Simulation summary

SrSmIr (space group Pnma); DFT (r2SCAN); formation energy -0.5 eV/atom
1T-Li2MnO2; r2SCAN+rVV10; V/N 9 A^3/atom; vs experiment: volume 9.38 Å³/atom (diffraction)
Tm3Pt (space group Pnma); DFT (r2SCAN); formation energy -0.8 eV/atom
BiAlO3 (space group Cm), gap: HSE06, wavelength: 589, thickness: 500; r2SCAN with independent particles and HSE06's gap, at 589 nm; refractive index n at 589 nm (below the direct band gap) 2.32; Δn at 589 nm (for hν < direct Eg) 0.183
lithium orthoantimonate (Li3SbO4) (space group P2/c); DFT (r2SCAN); shear modulus 64 GPa; modulus of elasticity 158 GPa
LaGd3Mg2Ni3 (space group Amm2); DFT (r2SCAN); crystal density 6.65 g/cm^3; cohesive energy of the solid 3.94 eV/atom; N(EF) 0.737 per eV per atom
LiMn4GaSe6 (space group P6_3); DFT (r2SCAN); maximum local magnetic moment 4.25 μ_B; spontaneous magnetization 0.00 T; min(E_non-FM) − EFM -99 meV per magnetic atom
Sr9FeO10 (space group P2_1/m); r2SCAN+U; V/N 17 A^3/atom
sodium lutetium sulfide (NaLuS2) (space group R-3m); DFT (r2SCAN); bulk elastic modulus 52 GPa
Li4Co5O10 (space group R-3m); r2SCAN+U; V/N 8 A^3/atom
Ni3Cu (space group R-3m); DFT (r2SCAN); formation energy 0.1 eV/atom
cubic Laves phase HoAl2; DFT (r2SCAN); αV/3 at room temperature (r2SCAN, full QHA) 11.0 ×10⁻⁶ K⁻¹; r²SCAN fraction of the positive part of CTE(300 K) compensated by modes with γi < 0 0.0 %
Y2CI2 (space group R-3m); r2SCAN+rVV10; crystal density 5.47 g/cm^3; formation energy with respect to competing phases -12 meV/atom; cohesive energy of the solid 5.07 eV/atom
calcium tetrafluoroborate (Ca(BF4)2) (space group P2_1); DFT (r2SCAN); V/N 13 A^3/atom; vs experiment: Ca(BF4)2 (Pbca): volume 12.56 Å³/atom (diffraction)
2H delafossite AuAlO2; hybrid DFT (HSE06); V/N 11 A^3/atom
RbNaMoO4 (space group Pna21); r2SCANh; calculated band-gap energy 5.9 eV
Sr3SnH2 (space group Cmcm); DFT (r2SCAN); net spin moment 0.0 μB/atom
YCuTe2 (space group P3m1); DFT (PBE); crystal density 5.93 g/cm^3; formation energy with respect to competing phases 25 meV/atom; cohesive energy of the solid 4.03 eV/atom
NaFe2VS4 (space group Cm), element: Fe; r2SCAN+U+V (U and V by linear response); maximum local magnetic moment (r2SCAN+U+V) 3.37 μ_B
(P3N3Br2Cl4)(Br2) (space group P1); r2SCAN+D4; calculated band-gap energy 2.8 eV
KCuBr4 (space group P2_1/c); r2SCAN+rVV10; V/N 29 A^3/atom
Rb2PdSe2 (space group Immm); r2SCAN+rVV10; V/N 29 A^3/atom
CsNbW2Se6 (space group P-62m); r2SCAN+rVV10; calculated band-gap energy 1.3 eV
thulium nitride (TmN) (space group Fm-3m); DFT (r2SCAN) (remark: 4f moments left out); net spin moment 0.0 μB/atom
Ca12Ni6Ga (space group Im-3); DFT (r2SCAN); crystal density 2.98 g/cm^3; cohesive energy of the solid 2.99 eV/atom; N(EF) 0.49 per eV per atom
Ba2MgB6O12 (space group R-3m); DFT (r2SCAN); formation energy -2.9 eV/atom
BaIr2Ge2 (space group I4/mmm); DFT (r2SCAN); shear modulus 50 GPa; modulus of elasticity 124 GPa
Sr2BiFeO6 (space group C2/m); DFT (r2SCAN); calculated minimum direct band gap 0.58 eV
BaCrRuH7 (space group P4_2/mmc); DFT (r2SCAN); net spin moment 0.3 μB/atom
Ca3Ir2 (space group P4_132); DFT (r2SCAN); formation energy -0.1 eV/atom
MnFeO(PO4) (space group C2/c); DFT (r2SCAN); formation energy -2.1 eV/atom
Nb5Ir3 (space group P6_3/mcm); DFT (r2SCAN); V/N 17 A^3/atom